Computed values

Formula & Space group & System & experiment & Theory & Remark & mh* (harmonic average over directions) [mₑ] \\
\hline
silver gallium sulfide & P3m1, no. 156 & +3% [11-20] uniaxial strain & - & SCAN+rVV10 & doubtful & 0.573 \\
Mo2 S7 Te1 W2 & P3m1, no. 156 & - & - & GFN1-xTB (tight binding) & - & 0.923 \\
As4 Ba1 O16 Sr1 Zr2 & C2/m, no. 12 & under +3.6% shear between [010] and [001] & - & PBEsol & doubtful: the differences between the cells may be largely numerical noise or rounding & 3.948 \\
SnHf2S2Se4 & P3m1 & - & - & r2SCAN+rVV10 & - & 0.292 \\
CdAs2 & I4122 & +1.6% biaxial strain in the (100) plane, other dimensions held & unstrained CdAs2 (I4122): hole mass 0.346 m_e (in the basal plane, cyclotron resonance) & r²SCAN & doubtful & 0.210 \\
Na1 Se4 Ta1 Tl2 & I-42m, no. 121 & - & - & r²SCAN & doubtful & 0.884 \\
Pb7 S2 Se2 Te3 & R-3m, no. 166 & - & - & PBEsol & - & 0.114 \\
Al1 Ga2 In3 P6 & Pm, no. 6 & external pressure of 1.5 GPa & - & GLLB-SC & - & 0.288 \\